First-principles data

Föppl-structure LiO (-0.75% uniaxial strain parallel to [1-100]) was studied in hybrid DFT (HSE06), where its calculated E_gap equals 4.6 eV. Measurements on unstrained LiO (P63/mmc) find an optical gap of 3.0 eV (powder, 295 K, UV/Vis diffuse reflectance).
Ag₂HgSiSeTe₃ [Cm] was studied in DFT (r2SCAN), where its hole eff. mass (directional harmonic avg.) equals 0.184 mₑ, its polycrystalline shear modulus in the Voigt-Reuss-Hill approximation equals 11.42 GPa, its isotropic Young's modulus in the Voigt–Reuss–Hill (VRH) scheme equals 30.92 GPa, its Poisson's ratio (Voigt–Reuss–Hill average) equals 0.354 and its polycrystalline longitudinal elastic wave velocity vl equals 2.841 km s⁻¹.
Within DFT (r2SCAN), Zn₃HgSe₄ [Pmm2] (Pm ordered phase) is found to have an energy per atom referenced to the Pmm2 atomic arrangement of 0.001 meV atom⁻¹.
L10 TiRh (-1% (001) biaxial strain) was studied in DFT-PBEsol, where its volume equals 14 Å³ per atom. As measured, unstrained TiRh (P4/mmm) has a volume of 14.95 Å³/atom (diffraction).